How well do first-principles methods describe Ta2CrB2 (P4/mbm)?

Lattice constant c
- calculated, r²SCAN: 3.222 Å
- calculated, GGA-PBE: 3.243 Å
- measured: 3.231 Å (powder, experimental cell quoted from ICSD 613557)

Lattice constant a
- calculated, GGA-PBE: 5.934 Å
- calculated, r²SCAN: 5.917 Å
- measured: 5.905 Å (powder, experimental cell quoted from ICSD 613557)